formula  space group  system  method  remark  result  measured
anosovite-type tantalum(V) nitride  -  -  DFT-PBEsol  -  CBM effective mass 0.39 m0  -
Ni$_{3}$Ag$_{2}$CuSn$_{2}$  No. 25  (001) in-plane biaxial strain of +3%, no out-of-plane cell relaxation  DFT-PBEsol  -  electronic DOS in a window of about ±0.2 eV centered on the Fermi energy 0.543 states/eV per atom; strain energy E$_{s}$ 21.43 meV atom⁻¹; mean in-plane stress σ$_{∥}$ (positive = tensile) 7.414 GPa  -
B11 TiAg  -  -  PET-MAD-S 1.6 (machine-learned potential)  without LO-TO splitting  highest Γ-point phonon frequency 309 cm^-1  -
SnSiGe$_{2}$  No. 156  P3m1 chemical order, 17% hetero-pairs  PET-OMAD-S (machine-learned potential)  -  atomic volume 24.7 Å^3/atom  -
2H-aluminum phosphide  -  -  GW (G0W0@PBE)  -  calculated band-gap energy 2.76 eV  AlP (zincblende, F-43m): band gap = 2.45 eV (298 K, indirect)
α-quartz silica  No. 154  (0001)-plane biaxial strain: -1%  non-SCC DFTB (tight binding)  without LO-TO splitting  highest Γ-point phonon frequency 1174 cm^-1  unstrained SiO2 (P3221): highest zone-centre phonon = 1157 cm⁻¹ (1.5 K, infrared reflectivity fit)
KNaGeF6  F-43m  -0.5% biaxial strain in the (001) plane  DFT-PBE  doubtful  lowest zone-center optical phonon frequency (negative if imaginary) 21.84 cm^-1  -
Cs$_{4}$As$_{3}$Cl$_{3}$  No. 8  (001)-plane biaxial strain: -1%  DFT-PBEsol  -  calculated band-gap energy 0.46 eV  -